Calculated properties

1. ordered ZnS0.5Se0.5 (space group P3m1, trigonal), phosphorus incorporated on the selenium sublattice (PSe) (site 3 of 3), doped with 16.7% phosphorus: r2SCAN meta-GGA (remark: doubtful: the moment doesn't fit the electron count, so bands are partly filled on this k-mesh) net spin magnetization integrated over the cell 0.535 μ_B, largest on-site spin moment 0.186 μ_B
2. 3R-moly disulfide (space group R3m, rhombohedral): DFT-LDA volume per atom 16.8 Å^3/atom; vs measured: volume = 17.61 Å³/atom (diffraction)
3. C15 Cr2Nb, molybdenum incorporated on the niobium sublattice (MoNb), 1-in-8 replacement: DFT (PBEsol) (remark: doubtful) D(E) averaged from about 0.4 eV below to about 0.4 eV above EF 1.082 states/eV per atom
4. B-ditantalum pentoxide, nitrogen incorporated on the oxygen sublattice (NO) (site 2 of 3), doped with 5% nitrogen: DFT (PBEsol) net spin magnetization integrated over the cell 1 μ_B
5. molybdenum diarsenide(100) surface (space group I4/mmm, tetragonal), slab thickness = 8.4 Å: RPBE D(E) averaged from about 0.2 eV below to about 0.2 eV above EF 0.770 states/eV per atom
6. SnTiO4 (space group Pmn2_1, orthorhombic), neutral tin vacancy (VSn), 24-atom supercell: DFT (PBEsol) average nearest-neighbor outward relaxation at the defect site 0.132 Å, maximum atomic displacement in the host lattice 0.317 Å
7. Ag2GaSn (space group P-6m2), (11-20) surface, 8.1 Å film: DFT (PBE) (remark: doubtful) D(E) averaged from about 0.2 eV below to about 0.2 eV above EF 0.422 states/eV per atom
8. AlGa2Li3O6(010) surface (space group C2/m, monoclinic), slab thickness = 4.3 Å: PBE+D3(BJ) electron affinity (EA) 3.18 eV
9. W2S2SeTe (space group P3m1, trigonal), molybdenum incorporated on the tungsten sublattice (MoW) (next to 3 S and 3 Te), 1-in-8 replacement: PET-OMat-S+D3(BJ) (machine-learned potential) substitutional energy -0.42 eV
10. ordered CuCl0.75Br0.25 (space group P3m1, trigonal), magnesium incorporated on the copper sublattice (MgCu) (site 2 of 4), doped with 25% magnesium: GFN1-xTB (tight binding) theoretical maximum bandgap in the neighbourhood of the Fermi energy 1.560 eV, theoretical occupied-unoccupied gap 0.000 eV
11. TiSiC2 (space group P3m1), N substituting for C (site 3 of 6), 16.7% N: SCAN theoretical maximum bandgap in the neighbourhood of the Fermi energy 0.898 eV, theoretical occupied-unoccupied gap 0.000 eV
12. B3N2P (space group P3m1, trigonal): PET-OMat-S (machine-learned potential) (remark: without LO-TO splitting) maximum zone-center phonon frequency (no LO-TO splitting) 1031 1/cm
13. WZrC (space group P3m1, trigonal): DFT (PBE) unit-cell edge length a 3.145 Å, length of lattice vector c 5.081 Å
14. platinum diarsenide (space group Pa-3, cubic), sulfur incorporated on the arsenic sublattice (SAs), doped with 6.25% sulfur: DFT (PBEsol) unit-cell edge length a 5.986 Å, average nearest-neighbor distance at the 4-coordinate dopant site 2.458 Å, change in average atomic volume -0.049 %
15. Mg2Y4Ni2CuAg (space group Amm2): r2SCAN meta-GGA D(E) averaged from about 0.4 eV below to about 0.4 eV above EF 0.721 states/eV per atom
16. Al2GaInP4(11-20) surface (space group P3m1, trigonal), slab thickness = 5.9 Å: DFT (PBEsol) mean nearest-neighbor separation 2.356 Å, film thickness (nucleus to nucleus) 4.603 Å, closest atom–atom distance 2.296 Å
17. Ge2BiSb3Te5Se3 (space group Cm, monoclinic): PET-OMat-S (machine-learned potential) volume per atom 32.7 Å^3/atom
18. ilmenite-type lithium metaniobate (space group R-3, rhombohedral): DFT (PBEsol) volumetric mass density 4.456 g/cm3, mean nearest-neighbor separation 1.936 Å, unit-cell edge length a 5.193 Å, length of lattice vector c 14.16 Å, mean interatomic distance between lithium and its 6 nearest neighbouring atoms 2.185 Å; vs measured: a = 5.212, c = 14.356 Å (diffraction); LiNbO3 (trigonal, R3c): density = 4.64 g/cm³ (X-ray density)
19. ZrYCl2 (space group R3m, rhombohedral), nanosheet, 2-layer: DFT-LDA energy of cleavage 0.20 J m⁻²
20. CdMgSi2As4 (space group I-4, tetragonal): DFT (PBEsol) hole effective mass mh* harmonically averaged over directions 0.196 mₑ, GH 29.70 GPa, E_Hill 77.37 GPa, ω_max(Γ) of the simulation cell 387.1 1/cm, enthalpy of mixing ΔH_mix from the I-42d end members CdSiAs2 and MgSiAs2 -1.122 meV/atom, ν_VRH 0.303
21. AlIn2Sb3 (space group P3m1, trigonal), neutral indium vacancy (VIn) (site 1 of 4), 36-atom supercell, elemental reference states: DFT (PBE) (remark: doubtful) formation enthalpy 2.10 eV
22. Y3AlO6 (space group Cm), (010) surface, 3.5 Å film: revPBE (remark: doubtful: it includes the strain energy of another functional's geometry) surface energy σ 0.76 J m⁻²
23. SnSSe (space group Imma), (110) surface, 8.0 Å film: DFT-LDA (remark: doubtful: it includes the strain energy of another functional's geometry) surface energy σ 0.50 J m⁻²
24. AlGaAsSb (space group Pm, monoclinic): r²SCAN+D3(BJ) (remark: doubtful: it includes the strain energy of another functional's geometry) ΔEf -0.34 eV atom⁻¹
25. PtPd3S4 (space group Fmmm, orthorhombic): DFT (PBEsol) bulk modulus B0 122 GPa
26. Al3Ga3As2N4 (space group Cm, monoclinic): PET-OMAD-S (machine-learned potential) shear sound speed (polycrystalline) 3.961 km/s, θD from elastic constants 544.8 K
27. tetragonal VPbO3: DFT (PBEsol) unit-cell edge length a 3.751 Å, length of lattice vector c 4.741 Å; vs measured: a = 3.804, c = 4.677 Å (tetragonal perovskite, neutron powder diffraction)
28. TaScB4 (space group Pmmm, orthorhombic), neutral scandium vacancy (VSc), -1.5% biaxial strain in the (001) plane ({10-10} of the parent hexagonal lattice), 24-atom supercell: DFT (PBE) D(E) averaged from about 0.4 eV below to about 0.4 eV above EF 0.167 states/eV per atom
29. vacancy-ordered double perovskite Rb2PdCl6 (space group Fm-3m), (111) surface, 17.1 Å film: SCAN theoretical band-gap energy 1.59 eV
30. defect chalcopyrite cadmium gallium telluride (space group I-4, tetragonal), copper incorporated on the cadmium sublattice (CuCd), 1-in-5 replacement: PBE+D3(BJ) (remark: doubtful) net spin magnetization integrated over the cell 0.000 μ_B, largest on-site spin moment 0.000 μ_B
31. zinc-blende InP (space group F-43m), (110) surface, 6.3 Å film: PET-MAD-S 1.6 (machine-learned potential) surface energy σ 0.78 J m⁻²; vs measured: surface energy = 0.86 J/m² ((110) face, fracture surface energy)
32. C40 TaSi2 (space group P6422): r²SCAN+rVV10 (remark: doubtful: it includes the strain energy of another functional's geometry) ΔEf -0.48 eV atom⁻¹; vs measured: formation enthalpy = -119.3 kJ/mol (hexagonal)